PBEsol gives cristobalite-type AlPO4 (space group I-4, #82) (biaxially strained by -2% in the (001) plane) a volume of 15.1 Å³/atom. Experimentally, unstrained AlPO4 (P3121) has a volume of 12.86 Å³/atom (diffraction).
r2SCAN gives cubic MgYPd4 (space group F-43m, #216) a volume of 17.7 Å³/atom.
MACE-MPA-0+D3(BJ) (machine-learned potential) predicts that CN6O (space group Pnma) (at 4 GPa) has a volume of 11.6 Å³/atom. In experiments on CN6O (Pnma) at ambient pressure, the volume is 13.58 Å³/atom (150 K, diffraction).
Stillinger-Weber (force field) gives Cd2Hg2SeTe3 (space group R3m) a volume of 32.2 Å³/atom.